GaInS<sub>3</sub> (R3m)
functional: r2SCAN+rVV10
volumetric mass density: 4.23 g/cm3
signed distance to the hull of all other phases (positive above): 22 meV/atom
cohesive energy of the solid: 3.76 eV atom⁻¹

P<sub>2</sub>S<sub>7</sub>Ti (C2)
functional: r2SCAN+rVV10
net spin moment: 0.0 Bohr magnetons per atom

MgNiGe (P4/nmm)
functional: DFT-PBEsol
electron-phonon resistivity at 300 K along the direction of highest conductivity: 14.75 μΩ·cm
resistivity anisotropy ρ<sub>max</sub>/ρ<sub>min</sub>: 1.16
electron-phonon resistivity at 77 K in the Ziman approximation: 2.71 μΩ·cm
phonon-limited (1/ρ)(dρ/dT) at T = 300 K: 0.36 % per K
Drude relaxation time at 300 K: 9.4 fs
plasma frequency (PBEsol): 5.81 eV

Cs<sub>2</sub>Se<sub>4</sub>SnZn (I-42m)
functional: DFT (r2SCAN)
net spin moment: 0.0 Bohr magnetons per atom

LiSrSb (P63/mmc), element: Sr
functional: PET-MAD, harmonic (on a structure that the potential relaxed and DFT didn't)
wavenumber of the lowest-lying q = 0 optical phonon computed with an ML potential (negative for an unstable mode): 80 cm⁻¹
ML-potential frequency of the top Gamma-point phonon excluding the LO shift: 358 cm⁻¹
lowest cell-doubling zone-boundary phonon frequency (MLIP, imaginary modes shown as negative): -11 cm⁻¹
maximum phonon frequency (machine-learning potential): 377 cm⁻¹

InNSc<sub>2</sub> (P6<sub>3</sub>/mmc)
functional: DFT-PBEsol
net spin moment: 0.0 Bohr magnetons per atom

Pb2MgWO6 (Fm-3m)
functional: DFT (r2SCAN)
ΔH<sub>f</sub>: -2.1 eV atom⁻¹

Cl<sub>6</sub>Eu<sub>2</sub>Sn (P-62m)
functional: r2SCAN+rVV10, calibrated
¹¹⁹Sn isomer shift: 4.42 mm/s

I<sub>3</sub>Rb (Pnma), temperature: 300
functional: r2SCAN+rVV10
largest eigenvalue of κ<sub>lat</sub> (r2SCAN, phonon BTE, T = 300 K): 0.30 W m-1 K-1
isotopically pure average lattice thermal conductivity at 300 K (r2SCAN, BTE): 0.27 W m-1 K-1
mode-averaged phonon linewidth normalized by frequency at 300 K in r2SCAN with van der Waals corrections: 6.4 %
relative coherence contribution to the lattice thermal conductivity at 300 K (dispersion-corrected r2SCAN): 33 %
Γ<sub>4ph</sub>/Γ<sub>total</sub> of heat-carrying phonons at 300 K (r2SCAN, BTE): 15 %
κ-weighted median phonon MFP (r2SCAN, BTE, 300 K): 5.1 nm

SiTcY (P4/nmm)
functional: DFT (r2SCAN)
ΔH<sub>f</sub>: -0.6 eV atom⁻¹

BaK<sub>2</sub>Na<sub>2</sub>P<sub>2</sub> (R-3m)
functional: r2SCAN+rVV10
cell volume per atom: 28 Å^3/atom

CoTe<sub>6</sub>Y<sub>2</sub> (Amm2)
functional: r2SCAN+rVV10, from the optical spectrum
conduction-electron plasma energy: 4.34 eV

LaRu<sub>2</sub>Si<sub>2</sub> (P4/nmm)
functional: DFT (r2SCAN)
cell volume per atom: 18 Å^3/atom

BrCl<sub>2</sub>Li (C2/m)
functional: r2SCAN+rVV10
pressure derivative of the average refractive index (dn/dP): 42.88 10⁻³ per GPa
maximum acousto-optic figure of merit M<sub>2</sub> for longitudinal waves: 137.64 10⁻¹⁵ s³/kg
maximum Brillouin figure of merit n⁷p²/(ρv): 7237.6 10⁻⁹ m² s/kg

LiZr5Te4 (I-4)
functional: r2SCAN+rVV10
ΔH<sub>f</sub>: -0.9 eV atom⁻¹

FeSiTi (P-62m)
functional: DFT (r2SCAN)
cell volume per atom: 13 Å^3/atom
measured: FeSiTi (Ima2): volume 13.23 Å³/atom (diffraction)

ScSiTe<sub>3</sub> (R-3)
functional: r2SCAN+rVV10
volumetric mass density: 4.96 g/cm3
signed distance to the hull of all other phases (positive above): -47 meV/atom
cohesive energy of the solid: 4.11 eV atom⁻¹

α-Ge<sub>3</sub>N<sub>4</sub>
functional: DFT (r2SCAN)
theoretical Kane parameter E<sub>p</sub> for the transition across the lowest direct bandgap: 0.91 eV

In<sub>2</sub>NiSr (Cmcm)
functional: r2SCAN, from the optical spectrum
conduction-electron plasma energy: 4.11 eV

GaSe (C2/m)
functional: r2SCAN+rVV10
volumetric mass density: 4.53 g/cm3
signed distance to the hull of all other phases (positive above): 34 meV/atom
cohesive energy of the solid: 3.51 eV atom⁻¹
measured: GaSe (hexagonal (lamellar)): density 5.01 g/cm³

Li3Pd3InGaGe4 (Pbam)
functional: a learned potential, on a structure that the potential relaxed and DFT didn't
MLIP-relaxed volume (no DFT relaxation): 15.93 Å^3/atom
MLFF formation energy E<sub>form</sub> of the MLFF-optimised structure without DFT re-optimisation: -0.438 eV atom⁻¹
MLIP energy above competing phases (MLIP-relaxed structure, no DFT relaxation): 43 meV/atom

K2TlTaS4 (Cmc21)
functional: r2SCAN+rVV10
cell volume per atom: 28 Å^3/atom

Li<sub>3</sub>NbS<sub>4</sub> (Pm-3m)
functional: hybrid DFT (HSE06)
theoretical VBM–CBM gap: 0.0 eV

ClTe (C2/m)
functional: r2SCAN+D4
ΔH<sub>f</sub>: -0.5 eV atom⁻¹

Pd5TlAs (P4/mmm)
functional: r2SCAN, from the optical spectrum
conduction-electron plasma energy: 3.19 eV

H<sub>2</sub>Si (Cmcm), start: r²SCAN
functional: G0W0 from r2SCAN
smallest direct quasiparticle gap from G0W0 on top of r2SCAN: 4.95 eV
difference between the direct and fundamental band gaps (G0W0 from r2SCAN): 0.03 eV

BiLiTe<sub>2</sub> (R-3m), temperature: 300, doping: 19
functional: DFT (r2SCAN)
conductivity effective mass m*<sub>c</sub> for 10¹⁹ cm⁻³ n-type doping at 300 K: 0.27 m_0
n-type complexity factor N<sub>v</sub>*K* at 300 K and n = 10¹⁹ cm⁻³: 9.7
maximum n-type power factor along the best axis at 300 K (τ = 10 fs): 39.0 μW/(cm K²)
hole inertial (conductivity) effective mass at 300 K for p = 10¹⁹ cm⁻³: 0.67 m_0
N<sub>v</sub>*K* (p-type, 10¹⁹ cm⁻³, 300 K): 5.6
maximum p-type power factor along the best axis at 300 K (τ = 10 fs): 45.3 μW/(cm K²)

KLiZnO2 (C2/m)
functional: DFT (r2SCAN)
high-frequency dielectric constant ε<sub>∞</sub> (r2SCAN): 3.15

SrHgI (P4/nmm)
functional: r2SCAN+rVV10
smallest principal value of ħω_p: 0.68 eV
solar absorptivity of a planar surface: 58 %
plasmonic figure of merit −ε′/ε″ at 633 nm: 0.00
R(633 nm): 32 %

InK<sub>2</sub>Li<sub>3</sub>O<sub>4</sub> (P2<sub>1</sub>/c)
functional: hybrid DFT (HSE06)
theoretical VBM–CBM gap: 4.2 eV

K2Li2Be3F10 (P21212)
functional: r2SCAN+rVV10
cell volume per atom: 15 Å^3/atom

Cl<sub>4</sub>CuNa<sub>2</sub>Rb (Cmcm), element: Cu
functional: DFT-PBEsol
PBEsol ω<sub>min</sub> over optical phonons at Γ and cell-doubling phonons: -26 cm⁻¹